DFT results

Al2TeO6 in P-31m (-1.5% biaxial strain in the (11-20) plane) was studied in HSE06, where its me* equals 0.36 m_0.
Within r2SCAN, inverse Heusler Mn2CoSi in F-43m (remark: doubtful) is found to have a C12 of 104.2 GPa, a C44 of 137.4 GPa, a maximum local spin moment of 3.166 μ_B, a Poisson's ratio νH in the Hill approximation of 0.214, a longitudinal sound speed in the polycrystalline material of 6.639 km s⁻¹ and a shear sound speed (polycrystalline) of 4.005 km s⁻¹.
Cd4MgSe5 in I-4 was studied in SCAN+rVV10, where its hole eff. mass (directional harmonic avg.) equals 0.292 m_0.
Within MACE-MPA-0 (machine-learned potential), Si5 Sn1 in Fmm2 is found to have a softest optical mode frequency at q = 0 (negative if unstable) of 39.26 1/cm.
In1 Sb1 Te3 in Cmm2 was studied in r2SCAN+D3(BJ), where its V/N equals 32.5 Å³ per atom.
Pt1 Yb1 in Pm-3m was studied in MS0, where its density of states N(E) averaged over approximately EF ± 0.2 eV equals 0.198 states/eV per atom and its mean Fermi velocity ⟨vF⟩ equals 2.957 10⁵ m/s.
Within PBEsol, RhCo2Ni8 in C2/m (-1.6% biaxial strain in the (010) plane) is found to have an a of 12.45 angstrom, a lattice constant b of 3.553 angstrom, a length of lattice vector c of 5.445 angstrom, a calculated density of 9.857 g/cm³, an average nearest-neighbor distance ⟨dNN⟩ of 2.400 angstrom and a shortest Ni–neighbor distance in the first coordination shell of 2.379 angstrom.
Within r2SCAN+D3(BJ), C14H24Sn2 in C2/m is found to have a V/N of 10.6 Å³ per atom.
Al3 Ni1 Pd2 Zr3 in P-62m (+0.5% uniaxial strain along [11-20]) was studied in PBEsol, where its V/N equals 16.8 Å³ per atom.
lanthanum zirconate in C2/m (-3% biaxial strain in the (001) plane) was studied in r2SCAN, where its E(ε) − E(0) equals 16.83 meV per atom and its average of the two in-plane principal stresses (tension taken as positive) equals -4.837 GPa.
When CCl3F3Si (C2/m) is measured, a = 11.644, b = 9.383, c = 6.227 Å (single crystal, single-crystal X-ray diffraction, on the paper's own axes). Within r2SCAN+D3(BJ), CCl3F3Si in C2/m is found to have an a of 11.70 angstrom, a lattice constant b of 9.228 angstrom, a length of lattice vector c of 6.142 angstrom, a calculated density of 2.041 g/cm³, an average nearest-neighbor distance ⟨dNN⟩ of 1.670 angstrom and a β (conventional cell) of 92.94 deg.
Within MS1, Ni2 Sb1 Sn1 in P-6m2 (+2.25% biaxial strain in the (11-20) plane) is found to have a calculated band-gap energy of 0.00 eV.
Au6 Co1 In2 in C2/m was studied in SevenNet-l3i5 (machine-learned potential) (remark: doubtful: it relaxed to a cell whose proportions differ from the given one's by over 8%), where its GH equals 9.01 GPa, its Hill-averaged Young's modulus equals 26.31 GPa, its Poisson's ratio νH in the Hill approximation equals 0.459, its longitudinal sound speed in the polycrystalline material equals 2.833 km s⁻¹, its shear sound speed (polycrystalline) equals 0.776 km s⁻¹ and its elastic Debye temperature θD equals 100.4 K.
Within HSE06, FeCoMn in Pnma (+2% uniaxial strain along [010], other dimensions held) is found to have a density of states N(E) averaged over approximately EF ± 0.4 eV of 0.641 states/eV per atom, an E(ε) − E(0) of 7.118 meV per atom and a uniaxial tensile stress (negative in compression) of 11.44 GPa.
Al1 B8 In1 P6 Sb4 in Pm (-2% uniaxial strain along [010]) was studied in PBEsol, where its V/N equals 15.9 Å³ per atom.
Within RPA@r2SCAN, Ba1 Bi1 Cd1 Na1 in F-43m is found to have a ΔHf of -0.59 eV per atom.